With DFT (LDA), we obtain for the (110) β-cobalt surface (4.9 Å film) a DOS near EF (about ±0.2 eV) of 1.240 states/eV per atom, a near-EF spin polarization of -69.51 % and a largest local magnetic moment (spin contribution) of 1.798 Bohr magnetons.
With DFT-r2SCAN, we obtain for CaCo₂P₂ (I4/mmm, No. 139) a DOS near EF (about ±0.2 eV) of 0.452 states/eV per atom, a near-EF spin polarization of 22.40 % and a largest local magnetic moment (spin contribution) of 0.681 Bohr magnetons. Measurements on it find an ordered moment of 0.32 μB (collapsed tetragonal, powder, for Co, neutron diffraction).
With DFT-PBEsol, we obtain for the (100) manganese arsenide surface (Pnma, No. 62) (5.4 Å film) a DOS near EF (about ±0.2 eV) of 0.698 states/eV per atom, a near-EF spin polarization of -9.74 % and a largest local magnetic moment (spin contribution) of 2.992 Bohr magnetons.
Calculations on the (112̄0) Hf₃N₂ surface (R3m, No. 160) (9.6 Å film) with DFT-PBE yield a DOS near EF (about ±0.2 eV) of 0.615 states/eV per atom.
Calculations on SnGe (P6₃/mmc, No. 194) with DFT-PBE (remark: doubtful) yield a DOS near EF (about ±0.2 eV) of 0.492 states/eV per atom.
With vdW-DF-cx, we obtain for the (110) surface of TiSiGe (F222) (6.4 Å film) a DOS near EF (about ±0.2 eV) of 0.475 states/eV per atom.
With DFT-PBEsol, we obtain for the (110) B2 AlRu surface (6.4 Å film) a DOS near EF (about ±0.2 eV) of 0.950 states/eV per atom.
Calculations on the (11-20) surface of TaVN2 (P-6m2) (5.7 Å film) with DFT-PBEsol yield a DOS near EF (about ±0.2 eV) of 0.526 states/eV per atom, a near-EF spin polarization of -5.68 % and a largest local magnetic moment (spin contribution) of 0.480 Bohr magnetons.
Calculations on the (112̄0) TaSiC₂ surface (P3m1, No. 156) (9.7 Å film) with revPBE yield a DOS near EF (about ±0.2 eV) of 0.305 states/eV per atom.
Calculations on the (110) niobium(IV) carbide surface (F4̄3m, No. 216) (6.8 Å film) with PW91 yield a DOS near EF (about ±0.2 eV) of 0.325 states/eV per atom.
With DFT-PBEsol, we obtain for the (100) MgCu₂SnSe₄ surface (C2/m, No. 12) (12.6 Å film) a DOS near EF (about ±0.2 eV) of 0.396 states/eV per atom.
With DFT-PBE, we obtain for a (110) film of TiNbRu2 (about 9 Å thick) (remark: doubtful) a DOS near EF (about ±0.2 eV) of 0.768 states/eV per atom.